## Mg2Fe2Ge2N [C2/m], +0.5% biaxial strain in the (010) plane
DFT (PBEsol) results
V/N: 14 Å^3/atom

## C6H14O5 [C2], at 4.5 GPa
r2SCAN+D3(BJ) results
V/N: 6 Å^3/atom
experiment: C6H14O5 (C2) at ambient pressure: volume = 7.92 Å³/atom (296 K, diffraction)

## ZrTa2Si2 [P4/mbm]
MACE-MPA-0 (machine-learned potential) results
V/N: 16 Å^3/atom

## BaSrCd2 [R3m]
MACE-MPA-0 (machine-learned potential) results
remark: without LO-TO splitting
highest optical phonon frequency at Γ: 114 1/cm

## K2BaMnV2O8 [P-3m1]
AM05+U results
net spin moment: 0.4 μB/atom

## TaMoN2 [Pmm2], Pmm2 order with 50% unlike pairs
r2SCAN meta-GGA results
density of states N(E) averaged over approximately EF ± 0.4 eV: 0.381 states/eV per atom
relative energy taking the Pmm2 atomic ordering with 17% unlike-species pairs as zero: -12.52 meV atom⁻¹

## Ti2Co5NiAl4 [I4/mmm]
HSE06 hybrid DFT results
V/N: 12 Å^3/atom

## HfAu4 [I4/mmm]
r2SCAN meta-GGA results
V/N: 18 Å^3/atom

## Mo4SeTe7 [P3m1], -3.6% biaxial strain in the (0001) plane, other dimensions held
PBE0@PBE results
calculated smallest direct gap: 1.968 eV

## Cu2Ga2S3Te [C2]
PBEsol+D3(BJ) results
hole conductivity effective mass (directional harmonic mean): 0.259 mₑ

## Nb3Pt4 [I4/mmm]
PET-OMAD-S (machine-learned potential) results
frequency of the lowest Γ-point optical mode (negative values denote imaginary frequencies): 65.46 1/cm

## TaNbAs2 [Imm2], +1.2% biaxial strain in the (001) plane
vdW-DF2 results
remark: without LO-TO splitting
highest optical phonon frequency at Γ: 229 1/cm

## Mg2Ti2Ir2InAl [P-4m2], +1% biaxial strain in the (001) plane
MACE-MPA-0 (machine-learned potential) results
strain-induced change in total energy: 0.914 meV atom⁻¹
average in-plane stress (σxx + σyy)/2 (tensile > 0): 0.911 GPa

## InGaB2As4 [P1]
DFT (PBEsol) results
V/N: 19 Å^3/atom

## Ti3Co2Cu [P4/mmm]
BEEF-vdW results
heat of formation: -0.3 eV/atom

## Cs4Sn2Cl4IBr3 [Amm2]
rSCAN results
calculated smallest direct gap: 1.763 eV